DFT results

Ag₂K₂GeSe₄(010) surface (#70), 13.7 Å thin film
functional: hybrid DFT (HSE06)
computed minimum direct band gap: 2.261 eV

ZnSe (P42/mnm), (101) surface, 10.4 Å film
functional: HSEsol
computed minimum direct band gap: 2.868 eV
lab value: bulk ZnSe (zincblende, F-43m): band gap = 2.82 eV (direct)

TlAg₂AsS₄(010) surface (#23), 6.8 Å thin film
functional: HISS
computed minimum direct band gap: 2.917 eV

Hf₃N₄ (#166)
functional: hybrid DFT (HSE06)
computed minimum direct band gap: 2.592 eV
lab value: Hf3N4 (I-43d): band gap = 2.05 eV (soft X-ray absorption and emission spectroscopy)

CdO(0001) surface (#194), 9.5 Å thin film
functional: r2SCAN+rVV10
computed minimum direct band gap: 0.691 eV
lab value: bulk CdO (Fm-3m): smallest direct gap = 2.2 eV

SrH₂S₂ (#164)
functional: HSE06+D3
computed minimum direct band gap: 4.830 eV
m_h* (harmonic average over directions): 0.878 m₀

perovskite GaLuO₃
functional: HISS
computed minimum direct band gap: 6.786 eV

GaNa₄I₅(100) surface (#12), 13.1 Å thin film
functional: HISS
computed minimum direct band gap: 3.928 eV